Computed values

Formula, Space group, Case, Method, Remark, Result, experiment
Zr3GaO, Cmcm, -, "r2SCAN, from the Fermi surface", -, mean plasma frequency 3.35 eV, -
PtAs, P2_1/c, -, r2SCAN with spin-orbit coupling, -, inversion energy by r2SCAN (negative if inverted) 0.32 eV, -
CuAg8, I4/mmm, -, DFT (r2SCAN), -, shear modulus 31 GPa; Young's modulus 85 GPa, -
Ta2CuGa3, P6_3/mmc, (10-11) face, DFT (r2SCAN), -, work function 4.37 eV, -
ScMoO4, Pbcn, -, r2SCAN+U, -, largest atomic moment 0.55 μB; magnetisation 0.00 T; lead of parallel spins over the best other order -1 meV per magnetic atom, -
double perovskite NiMnSc2O6, -, -, DFT (r2SCAN), without scattering by spins, lattice thermal conductivity along a at 300 K by the Boltzmann equation in r2SCAN 4.84 W/(m K); lattice thermal conductivity along b at 300 K by the Boltzmann equation in r2SCAN 4.93 W/(m K); lattice thermal conductivity along c at 300 K by the Boltzmann equation in r2SCAN 4.42 W/(m K); mean lattice thermal conductivity with one isotope of each element at 300 K by the Boltzmann equation in r2SCAN 4.76 W/(m K); lattice thermal conductivity in its best direction at 300 K by the Boltzmann equation in r2SCAN 4.93 W/(m K), -
Hf2Pt3, Cmcm, -, r2SCAN+rVV10, -, bulk modulus 202 GPa, -
AuS, C2/m, -, optB86b-vdW, -, formation energy -0.06 eV per atom, -
hexagonal perovskite Ba5Nb4O15, -, -, hybrid DFT (HSE06), -, computed least direct gap 4.17 eV; computed band gap with spin-orbit coupling 4.13 eV, "smallest direct gap = 3.9 eV (powder, diffuse reflectance), band gap = 3.59 eV (powder, UV-vis diffuse reflectance)"
BaGa2O4, P2_1/m, (010) face, DFT (r2SCAN), -, ionization energy 4.60 eV, -
PbLu2S4, Pnma, -, r2SCAN+rVV10, -, formation energy -1.88 eV per atom, -
Sr2TmTaO6, Imm2, (101) face, DFT (r2SCAN), perhaps lowered by a distortion, surface energy 1.16 J/m², -